Formula & Symmetry & Functional & Result & measured \\
\hline
cubic ScCo4Zn & F-43m, #216 & r²SCAN + SOC & spin magnetization μ₀M 0.88 T & - \\
triclinic Ag6In2Sn & P-1, #2 & r²SCAN & orbital-resolved DOS at E_F for Ag 4d (eV⁻¹ per Ag atom) 0.043; orbital-resolved DOS at E_F for In 5s (eV⁻¹ per In atom) 0.092; orbital-resolved DOS at E_F for In 5p (eV⁻¹ per In atom) 0.38; orbital-resolved DOS at E_F for Sn 5s (eV⁻¹ per Sn atom) 0.087; orbital-resolved DOS at E_F for Sn 5p (eV⁻¹ per Sn atom) 0.41 & - \\
monoclinic K2CaHgF6 & P2_1/c, #14 & r²SCAN & average K Bader charge 0.90 e; average Ca Bader charge 1.66 e; average Hg Bader charge 1.32 e; average F Bader charge -0.80 e & - \\
cubic Mg2Ni6BC & Fm-3m, #225 & r²SCAN & Im ε_inter at ħω = 3 eV 10; Im ε_inter at ħω = 5 eV 5.0 & - \\
rhombohedral SrCuF6 & R-3m, #166 & r²SCAN & net spin moment 0.12 μB per atom & - \\
tetragonal TiVCo2 & P4/mmm, #123 & r²SCAN & net spin moment 0.77 μB per atom & - \\
rhombohedral Bi6SnSe10 & R-3m, #166 & r²SCAN+rVV10 & C11 85.8 GPa; C12 24.7 GPa; C13 20.9 GPa; C33 38.3 GPa; C44 20.5 GPa; C14 -10.4 GPa & - \\
Tl2PaSbO6 & Fm-3m & r²SCAN shifted to the HSE06 gap & refractive index in the long-wavelength limit 2.27; high-frequency relative permittivity 5.16; real refractive index (589 nm) 2.35; Abbe number 19; E_onset (direct absorption, α = 1/μm) 3.36 eV; calculated absorption onset relative to the band gap 0.28 eV & - \\
tetragonal Tl2MgF4 & I4/mmm, #139 & r²SCAN & density of states effective mass for electrons 1.2 m_e; effective conduction band density of states (300 K) 3.4e+19 cm^-3; CB1–CB2 separation 0.49 eV; hole mass 1.3 m_e; valence-band density-of-states effective mass 4.9 m_e; effective density of states at the valence band edge at room temperature 2.8e+20 cm^-3 & - \\
CeAg2Ge2 & I4/mmm & r²SCAN & net magnetization 0.11 T; spin polarisation P(E_F) 19 % & saturation moment per atom 0.32 μB (in a saturating field, along a, 2 K, SQUID magnetisation at 70 kOe along [100]) \\
Cs3Hg2PdF9 & P-3m1 & r²SCAN & E_form -2.18 eV/atom & - \\
BaVOF4 & Pca21 & r²SCAN+U & magnitude of C_Q(V) 4.89 MHz; highest nuclear quadrupole resonance frequency of vanadium 1.04 MHz; principal EFG component V_zz at the O site -2.04 ×10²¹ V/m²; EFG asymmetry parameter η at the O site 0.94; magnitude of C_Q(O) 1.26 MHz; highest nuclear quadrupole resonance frequency of oxygen 0.337 MHz & - \\
orthorhombic CeScS3 & Pnma, #62 & r²SCAN & principal EFG component V_zz at the Sc site 1.44 ×10²¹ V/m²; EFG asymmetry parameter η at the Sc site 0.33; magnitude of C_Q(Sc) 7.65 MHz; highest nuclear quadrupole resonance frequency of scandium 1.62 MHz & - \\
tetragonal SrCuGa3 & I4mm, #107 & r²SCAN & average Sr Bader charge 1.35 e; average Cu Bader charge -0.54 e; average Ga Bader charge -0.27 e & - \\
monoclinic RbSrZnBr5 & C2/c, #15 & r²SCAN+rVV10 & density of states effective mass for electrons 0.40 m_e; effective conduction band density of states (300 K) 6.5e+18 cm^-3; CB1–CB2 separation 0.80 eV; hole mass 4.1 m_e; valence-band density-of-states effective mass 3.3 m_e; effective density of states at the valence band edge at room temperature 1.5e+20 cm^-3 & - \\
orthorhombic La2Au9Zn3 & C222, #21 & r²SCAN & plasma frequency 4.17 eV; r.m.s. Fermi speed 6.08 ×10⁵ m/s; product of resistivity and mean free path 18.6 ×10⁻¹⁶ Ω m²; lowest Drude plasma frequency 3.95 eV; ω_p,max 4.58 eV; resistivity × MFP along the best axis 15.2 ×10⁻¹⁶ Ω m² & - \\
rhombohedral LiAg2RhBr6 & R3, #146 & r²SCAN+rVV10 & energy offset between the first and second valence bands 0.00 eV & - \\
orthorhombic Bi2NiTeO8 & Cmmm, #65 & r²SCAN+U & size of the spin moment per nickel atom with spin-orbit interaction included 1.69 Bohr magnetons & - \\
rhombohedral SrMgSbI & R-3m, #166 & r²SCAN+rVV10 & 5s-projected electron count per Sb site in the occupied bands 1.8; occupied Sb 5s band center relative to the valence band maximum -8.49 eV; 5p-projected electron count per Sb site in the occupied bands 5.0; occupied Sb 5p band center relative to the valence band maximum -1.53 eV; 5p-projected electron count per I site in the occupied bands 5.7; occupied I 5p band center relative to the valence band maximum -2.52 eV & - \\
β-mercury sulfide & - & r²SCAN+rVV10 & fraction of incident sunlight absorbed by an opaque specimen 73 %; T_lum (film thickness 10 nm) 60 %; mean interband ε″ (800–2500 nm) 3.4 & - \\
rhombohedral YMoFe & R-3m, #166 & r²SCAN & ρλ product along the least favorable axis 42.5 ×10⁻¹⁶ Ω m²; spin polarisation of the current 13 % & - \\
tetragonal Hf4NbGa3 & I4/mcm, #140 & r²SCAN & electronic density of states N(E_F) with SO coupling 0.70 per eV per atom & - \\
orthorhombic RbNbSe3 & Cmc2_1, #36 & r²SCAN+rVV10 & colour parameter L* 65; a* value 4; CIELAB b* 4; CIELAB chroma C* 6 & - \\
tetragonal Na5Gd4Si4O16F & I-4, #82 & r²SCAN & ΔE to next VB (same spin) 0.01 eV & - \\